First-principles data

PET-OMat-S (machine-learned potential) run on lanthanum nickel antimonide (La2NiSb) in Pnma, +2% uniaxial strain along [001] finished: mean atomic volume = 28.1 A^3/atom
DFT-PBEsol run on rubidium magnesium manganese fluoride (Rb2MgMnF6) in Fm-3m, spins ferromagnetic finished: mean atomic volume = 14.1 A^3/atom
r2SCAN+D3(BJ) run on GeTiSe3 in R-3, at 1.5 GPa finished: mean atomic volume = 21.8 A^3/atom
DFT-PBEsol run on CsTlMnCl4Br2 in I-4m2 finished: mean atomic volume = 27.6 A^3/atom
MACE-MPA-0 (machine-learned potential) run on magnesium scandium oxide (Mg2ScO4) in I4/mmm finished: mean atomic volume = 12.5 A^3/atom
DFT-r2SCAN run on Ir2HgGa intermetallic in Fm-3m finished: mean atomic volume = 15.6 A^3/atom
PET-OMat-S (machine-learned potential) run on lead praseodymium scandium oxide (PbPr2Sc2O7) in I4/mmm, at 6 GPa finished: mean atomic volume = 13.8 A^3/atom
DFT-PBEsol run on C14 Laves phase URe2, +3% uniaxial strain along [0001] finished: mean atomic volume = 17.7 A^3/atom [experimental value: unstrained URe2 (P63/mmc): volume = 18.24 Å³/atom (diffraction)]
DFT-r2SCAN run on Cu2ZnSiSe2Te2 in C2 finished: mean atomic volume = 23.8 A^3/atom
DFT-PBEsol run on Co2AgCu2In intermetallic in P-6m2 finished: mean atomic volume = 13.6 A^3/atom
DFT-r2SCAN run on Zr3GeP in Cm, Cm order with 50% unlike pairs finished: mean atomic volume = 20.2 A^3/atom
SevenNet-l3i5 (machine-learned potential) run on high-temperature tetragonal La2NiO4, +1.5% uniaxial strain along [001] (remark: not the ground state) finished: mean atomic volume = 13.8 A^3/atom [experimental value: unstrained La2NiO4 (I4/mmm): volume = 13.61 Å³/atom (diffraction)]
DFT (LDA) run on manganese selenide (MnSe) in P6_3/mmc (remark: not the ground state) finished: mean atomic volume = 15.4 A^3/atom [experimental value: MnSe (P63mc): volume = 24.70 Å³/atom (diffraction)]
DFT-r2SCAN run on BiAs3Te6 in P2_1/m finished: mean atomic volume = 33.8 A^3/atom
DFT-r2SCAN run on BaZrPI in R3m finished: mean atomic volume = 29.5 A^3/atom
DFT-r2SCAN run on V2Si in I4/mmm finished: mean atomic volume = 12.9 A^3/atom